Simulation summary

cubic OsRhIr6 (space group Fm-3m) by r2SCAN → volume 14.1 Å³/atom
orthorhombic CuCo3O4 (space group Cmce) by r2SCAN+U → volume 9.7 Å³/atom
hexagonal MoO3 (space group P63/m) by r2SCAN+rVV10 → volume 15.0 Å³/atom [measured: MoO3 (Pnma): volume 12.68 Å³/atom (diffraction)]
trigonal MgAl2Si2 (space group P-3m1) by r2SCAN → volume 19.1 Å³/atom
hexagonal ScAl3O3N2 (space group P63mc) by r2SCAN → volume 10.4 Å³/atom
monoclinic RuSbS (space group P21/c) by r2SCAN → volume 18.5 Å³/atom
Mg2NCl (space group R-3m) by PBE → volume 14.3 Å³/atom
rhombohedral Li4CdAs2 (space group R3m) by r2SCAN+rVV10 → volume 16.7 Å³/atom
orthorhombic KAgO (space group Cmme) by r2SCAN → volume 19.9 Å³/atom [measured: KAgO (I-4m2): volume 22.34 Å³/atom (diffraction)]
cubic CaRh2 (space group Fd-3m) by r2SCAN+rVV10 → volume 17.4 Å³/atom
orthorhombic HfMoSi (space group Pnma) by r2SCAN → volume 16.4 Å³/atom
Li15Cu8Sn6 (space group R-3m) by r2SCAN → volume 15.0 Å³/atom
NiAs-type TiTe (space group P63/mmc) by r2SCAN → volume 21.4 Å³/atom [measured: volume 20.34 Å³/atom (diffraction)]
tetragonal LiPbSCl (space group P4/mmm) by r2SCAN → volume 24.2 Å³/atom
tetragonal TlSn2I5 (space group I4/mcm) by r2SCAN+rVV10 → volume 36.9 Å³/atom
1T-ZrS2 by r2SCAN+rVV10 → volume 22.9 Å³/atom